Simulation summary

When tetragonal Ba2Al7Ge (barium aluminum germanide) [P-4m2] is calculated with optB88-vdW, the density of states within about 0.2 eV of the Fermi energy is 0.242 states/eV per atom.
When rhombohedral Al2ZnGeO6 [R3] (on the lattice of Sc2ZnGeO6) is calculated with r²SCAN+D3(BJ)-ATM, the computed E_g is 3.2 eV.
We ran DFT (LDA) on tetragonal In3PAs2 [I-4m2] and found that its Hill-averaged shear modulus G_H is 29.50 GPa, its aggregate Young's modulus Y (VRH) is 76.53 GPa, its single-crystal elastic constant C11 is 108.5 GPa, its single-crystal elastic constant C12 is 30.46 GPa, its single-crystal elastic constant C13 is 49.98 GPa and its single-crystal elastic constant C33 is 88.50 GPa.
Experiment gives unstrained BaF2 (Fm-3m) a band gap of 10.6 eV (probably a direct gap, at 298 K, by two-photon absorption). When cubic BaF2 (-0.8% biaxial strain in the (110) plane) is calculated with hybrid DFT (HSE06), the computed E_g is 8.8 eV.
When ZnS0.2Se0.8 (P63mc) is measured, the band gap is 2.84 eV (nanostructure, UV-vis absorption edge). We ran GW (G0W0@PBEsol) on rhombohedral Zn5SSe4 [R3m] (-1.2% biaxial strain in the (11-20) plane) and found that its computed minimum direct energy gap is 2.476 eV.
When tetragonal SrAl2S4 (strontium aluminum sulfide) [I422] is calculated with PBEsol+D3(BJ) (remark: without LO-TO splitting), the maximum zone-center phonon frequency (no LO-TO splitting) is 522 1/cm.
We ran PET-MAD-S 1.6 (machine-learned potential) on hexagonal Zr2PdN (zirconium palladium nitride) [P63/mmc] and found that its ΔH_f is -1.2 eV per atom.
When triclinic Au2Al2Se3S [P1] is calculated with mBEEF (remark: doubtful: it includes the strain energy of another functional's geometry), the mixing energy relative to AuAlS2 and AuAlSe2 in the P2/c structure is 8.660 meV atom⁻¹.
When rhombohedral intermetallic Cu3Sn2Pb [R32] (on the lattice of Ir3Sn2Pb) is calculated with DFT (r2SCAN), the lowest zone-center optical phonon frequency (negative if imaginary) is 46.92 1/cm.
We ran LAK on hexagonal LaPdSi (lanthanum palladium silicide) [P-6m2] (-1.2% uniaxial strain along [1-100]) and found that its volume per atom is 23 A^3/atom.
When unstrained Ag2O3 (Fdd2) is measured, the volume is 12.36 Å³/atom (diffraction). We ran r²SCAN+D4+SOC on orthorhombic Ag2O3 (silver oxide) [Fdd2] (+1.5% uniaxial strain along [001]) and found that its volume per atom is 12 A^3/atom.
When orthorhombic Ca3SrO4 (calcium strontium oxide) [Cmmm] is calculated with rigid-ion Morse (force field) (remark: without LO-TO splitting), the maximum zone-center phonon frequency (no LO-TO splitting) is 555 1/cm.